First-principles data

A (112) slab of ZrNbSi (I4/mmm) was studied in PBEsol, where its E_surf equals 2.18 J/m².
Within Boltzmann equation in r2SCAN, AgCd₂GaS₄ (Pmn2₁) (temperature: 500) is found to have an average lattice thermal conductivity at 500 K from the Boltzmann transport equation with r2SCAN of 1.06 W/mK, a minimum over directions of the lattice thermal conductivity κl at 500 K from r2SCAN Boltzmann transport of 1.01 W/mK, a ratio of maximum to minimum directional lattice thermal conductivity at 500 K from the Boltzmann transport equation with the r2SCAN functional of 1.11, an average phonon linewidth-to-frequency ratio at 500 K from the Boltzmann transport equation with r2SCAN of 4.37 % and a fraction of the phonon thermal conductivity carried by interband tunneling at 500 K (r2SCAN BTE) of 13.41 %.
Within HSE06, Al₂CTe (I-42d) is found to have a calculated minimum direct band gap of 1.40 eV and a calculated electronic band gap Eg with SOC included of 1.26 eV.
Within anisotropic Eliashberg theory in r2SCAN, BaAg₃Al₅ (Cmcm) is found to have a r2SCAN superconducting critical temperature from the anisotropic Eliashberg equations of 0.7 K.
Within r2SCAN, fluorite cadmium fluoride is found to have a lattice contribution to the thermal conductivity at 300 K, maximized over direction (Boltzmann equation, r2SCAN functional) of 4.46 W/mK.
Tm₆Ni₂Ge (Immm) was studied in r2SCAN, where its mean interband contribution to Im ε between 800 and 2500 nm equals 39.5, its volume-normalized absorption cross-section of a small spherical particle in water, averaged over λ = 700–1350 nm equals 5.7 μm² per μm³ and its volume-normalized absorption cross-section of a small spherical particle in water, averaged over λ = 400–700 nm equals 16.5 μm² per μm³.
Within HSE06, potassium triiodomercurate (Pna2₁) is found to have a calculated band gap of 2.88 eV.
tetragonal CaTiO3 (I4/mcm) was studied in HSE06, where its magnetization M equals 0.00 μB per atom.
Within r2SCAN, CaPtGe3 (I4mm) is found to have a cell volume per atom of 19.8 A^3/atom.
inverse spinel nickel ferrite (Imma) was studied in mBJ, where its calculated mBJ band gap indirectness (E_dir − Eg) equals 0.34 eV.
MgZnTeSe (R3m) was studied in G₀W₀@r2SCAN (with r2SCAN's spin-orbit coupling added), where its calculated Eg^dir (G0W0+SOC) equals 1.82 eV and its lowest direct bandgap relative to the fundamental bandgap (one-shot GW with spin-orbit interaction) equals 0.00 eV.
LiLa₂RuO₆ (P2₁/c) was studied in r2SCAN, where its cell volume per atom equals 12.3 A^3/atom. Measurements on LiLa2RuO6 (P21/c) find a volume of 12.20 Å³/atom (diffraction).